First-principles data

* Ba2V2Te2O11 in P21/m: rVV10 V/N 16.5 A^3/atom [observed: volume = 16.18 Å³/atom (293 K, diffraction)]
* hexagonal Ba3MgSb2O9 in P63/mmc, no. 194: r2SCANh ΔE_f -2.54 eV per atom
* cubic SiB6: BEEF-vdW lattice parameter a 4.140 Å [observed: a = 4.13 Å (diffraction)]
* trigonal CsNO3 in P31, no. 144: vdW-DF-cx ΔE_f -1.13 eV per atom [observed: formation enthalpy = -506 kJ/mol (298 K)]
* monoclinic CsLaP4O12 in P21, no. 4, on the r2SCAN structure: G0W0@PBE calculated E_g (direct) 8.76 eV
* orthorhombic perovskite ScAlO3: vdW-DF3-opt2 ΔE_f -3.52 eV per atom
* cubic potassium boride KB6 in Pm-3m, no. 221: AM05 ΔE_f 0.02 eV per atom
* orthorhombic nickel vanadium oxide Ni3V2O8 in Cmce, no. 64: rev-vdW-DF2 modulus of elasticity in shear (isotropic) 64.5 GPa, Young's modulus (isotropic average) 168 GPa, isotropic transverse contraction ratio 0.298, single-crystal elastic constant C11 218 GPa, single-crystal elastic constant C12 95.6 GPa, single-crystal elastic constant C13 93.0 GPa